Q: What does PBEsol give for a substitutional carbon impurity at the nitrogen site (C_N) in Sc₃N₂ [P3̄m1] (on 1 of 14 sublattice sites)?
A: The density of states within about 0.4 eV of the Fermi energy is 0.358 states/eV per atom.

Q: What does HISS give for Ca₂PtGe₂ [C2/m]?
A: The density of states within about 0.4 eV of the Fermi energy is 0.301 states/eV per atom.

Task: estimate the TM result for NiPd₂Fe [P4/mmm].
Answer: density of states within about 0.4 eV of the Fermi energy 0.843 states/eV per atom, spin polarization P close to the Fermi level -61.56 % and maximum atom-resolved spin moment 3.200 Bohr magnetons

Q: What does r2SCAN give for a substitutional zinc impurity at the iron site (Zn_Fe) in FeCo₂Pt [P4/mmm] (x_Zn = 25%)?
A: The density of states within about 0.4 eV of the Fermi energy is 0.721 states/eV per atom, the spin polarization P close to the Fermi level is -66.22 %, the total spin moment ms of the cell is 25.15 Bohr magnetons and the maximum atom-resolved spin moment is 3.118 Bohr magnetons.

Task: estimate the LDA result for 1T-NbS₂ [P3̄m1].
Answer: density of states within about 0.4 eV of the Fermi energy 0.531 states/eV per atom

Task: estimate the optPBE-vdW result for a neutral silver monovacancy (V_Ag) (site 1 of 5) in Ag₁₂Zn₃Ga [P4/mmm] (32-site supercell).
Answer: density of states within about 0.4 eV of the Fermi energy 0.282 states/eV per atom

Q: What does r2SCAN+SOC give for VRuCoSi₃ [R3m]?
A: The density of states within about 0.4 eV of the Fermi energy is 0.545 states/eV per atom.

Task: estimate the PBEsol result for a substitutional selenium impurity at the boron site (Se_B) in NbB₂ [P3̄m1] (on 1 of 36 sublattice sites).
Answer: density of states within about 0.4 eV of the Fermi energy 0.391 states/eV per atom

Q: What does r2SCAN+rVV10 give for Lu substituting for Ta in TaSi2 [P3212] (1 in 9)?
A: The density of states within about 0.4 eV of the Fermi energy is 0.251 states/eV per atom.

Q: What does r2SCAN give for La₂Sr₂Zn [Fmmm]?
A: The density of states within about 0.4 eV of the Fermi energy is 1.196 states/eV per atom.

Task: estimate the r2SCAN result for a substitutional barium impurity at the strontium site (Ba_Sr) in double perovskite Sr₂FeReO₆ [I4/m] (on 1 of 6 sublattice sites) (remark: doubtful).
Answer: density of states within about 0.4 eV of the Fermi energy 0.221 states/eV per atom, spin polarization P close to the Fermi level -99.46 %, total spin moment ms of the cell 9 Bohr magnetons and maximum atom-resolved spin moment 3.847 Bohr magnetons

Task: estimate the PBEsol result for Sc₆Ni₃PtCu₆ [P6̄].
Answer: density of states within about 0.4 eV of the Fermi energy 0.708 states/eV per atom and enthalpy of mixing ΔH_mix from the P6̄2m end members Sc₃Ni₂Cu₃ and Sc₃Pt₂Cu₃ 4.758 meV atom⁻¹

Q: What does r2SCAN give for Ti₂TaMoPt₄Al₈ [Fmm2]?
A: The density of states within about 0.4 eV of the Fermi energy is 0.647 states/eV per atom and the enthalpy of mixing ΔH_mix from the Pmm2 end members TiMoPt₂Al₄ and TiTaPt₂Al₄ is -0.508 meV atom⁻¹.

Q: What does WC give for a substitutional molybdenum impurity at the zirconium site (Mo_Zr) (next to 6 Au and 4 Pt) in Zr₂PtAu₃ [P4mm] (on 1 of 8 sublattice sites)?
A: The density of states within about 0.4 eV of the Fermi energy is 0.491 states/eV per atom, the spin polarization P close to the Fermi level is 4.88 %, the total spin moment ms of the cell is 0.857 Bohr magnetons and the maximum atom-resolved spin moment is 0.934 Bohr magnetons.

Q: What does r2SCAN+D3(BJ)-ATM give for a substitutional nitrogen impurity at the oxygen site (N_O) (site 1 of 3) in WPO₅ [C2/c] (on 1 of 20 sublattice sites)?
A: The density of states within about 0.4 eV of the Fermi energy is 0.381 states/eV per atom.

Task: estimate the SOGGA result for Mg₃Ag₄Al [I4/mmm].
Answer: density of states within about 0.4 eV of the Fermi energy 0.237 states/eV per atom

Task: estimate the LDA result for neutral interstitial barium (Baᵢ) in BaInTeO₆ [P312] (27-site supercell).
Answer: density of states within about 0.4 eV of the Fermi energy 0.602 states/eV per atom

Q: What does AM05 give for a substitutional lithium impurity at the nickel site (Li_Ni) (site 1 of 2) in Ni₃Au [I4/mmm] (x_Li = 16.7%)?
A: The density of states within about 0.4 eV of the Fermi energy is 1.383 states/eV per atom, the spin polarization P close to the Fermi level is -45.98 %, the total spin moment ms of the cell is 2.131 Bohr magnetons and the maximum atom-resolved spin moment is 0.460 Bohr magnetons.

Q: What does PBEsol give for a neutral platinum antisite on the gold site (Pt_Au) in BaMg₂PtAu [I4mm] (25-site supercell)?
A: The density of states within about 0.4 eV of the Fermi energy is 0.404 states/eV per atom.

Q: What does HSE03 give for a substitutional arsenic impurity at the nitrogen site (As_N) in Nb₂CN [Cmc2₁] (on 1 of 8 sublattice sites)?
A: The density of states within about 0.4 eV of the Fermi energy is 0.453 states/eV per atom.

Task: estimate the LDA result for a substitutional bismuth impurity at the arsenic site (Bi_As) in MoAs [P3m1] (on 1 of 18 sublattice sites).
Answer: density of states within about 0.4 eV of the Fermi energy 0.500 states/eV per atom

Q: What does HSE06 give for a substitutional iridium impurity at the copper site (Ir_Cu) in low-temperature orthorhombic La₂CuO₄ (on 1 of 4 sublattice sites)?
A: The density of states within about 0.4 eV of the Fermi energy is 0.050 states/eV per atom.

Q: What does r2SCAN give for TaNb2MoCo8 [P-4m2]?
A: The density of states within about 0.4 eV of the Fermi energy is 1.466 states/eV per atom.

Task: estimate the HSE06 result for a substitutional selenium impurity at the tellurium site (Se_Te) (site 2 of 2) in Sn₂AsTe [P3̄m1] (on 1 of 9 sublattice sites).
Answer: density of states within about 0.4 eV of the Fermi energy 0.389 states/eV per atom

Q: What does MS-B86bl give for LiFePb2O6 [R3] (remark: doubtful: the cell isn't fully relaxed)?
A: The density of states within about 0.4 eV of the Fermi energy is 0.327 states/eV per atom, the spin polarization P close to the Fermi level is -77.73 % and the maximum atom-resolved spin moment is 1.297 Bohr magnetons.

Experimentally, ZnV2O4 (I41/amd) has an ordered moment of 0.65 μB (for V, 1.8 K, neutron powder diffraction).
Task: estimate the PBEsol result for ZnV₂O₄ [I4₁/amd] (remark: not the ground state).
Answer: density of states within about 0.4 eV of the Fermi energy 0.655 states/eV per atom, spin polarization P close to the Fermi level 70.76 % and maximum atom-resolved spin moment 1.499 Bohr magnetons

Q: What does HSE06 give for neutral interstitial aluminum (Alᵢ) in Ga₂Al₃ [R3̄m] (65-site supercell)?
A: The density of states within about 0.4 eV of the Fermi energy is 0.320 states/eV per atom.

Task: estimate the HSEsol result for Ta₃VPt₄ [Fmm2].
Answer: density of states within about 0.4 eV of the Fermi energy 0.390 states/eV per atom, spin polarization P close to the Fermi level -30.85 %, maximum atom-resolved spin moment 1.669 Bohr magnetons and enthalpy of mixing ΔH_mix from the Pmma end members VPt and TaPt -82.82 meV atom⁻¹

Q: What does HSE06+D3(BJ) give for a substitutional bismuth impurity at the tellurium site (Bi_Te) in Pt₂Se₃Te [Pm] (on 1 of 4 sublattice sites)?
A: The density of states within about 0.4 eV of the Fermi energy is 0.157 states/eV per atom.

Task: estimate the PBEsol result for a substitutional silicon impurity at the arsenic site (Si_As) in BaCu₄As₂ [R3̄m] (on 1 of 8 sublattice sites).
Answer: density of states within about 0.4 eV of the Fermi energy 0.312 states/eV per atom

Task: estimate the HSE06 result for Ag₄In₁₉Pb [Cm].
Answer: density of states within about 0.4 eV of the Fermi energy 0.381 states/eV per atom

Task: estimate the LAK result for a substitutional silver impurity at the platinum site (Ag_Pt) in CaF2-type PtAl₂ (on 1 of 8 sublattice sites).
Answer: density of states within about 0.4 eV of the Fermi energy 0.362 states/eV per atom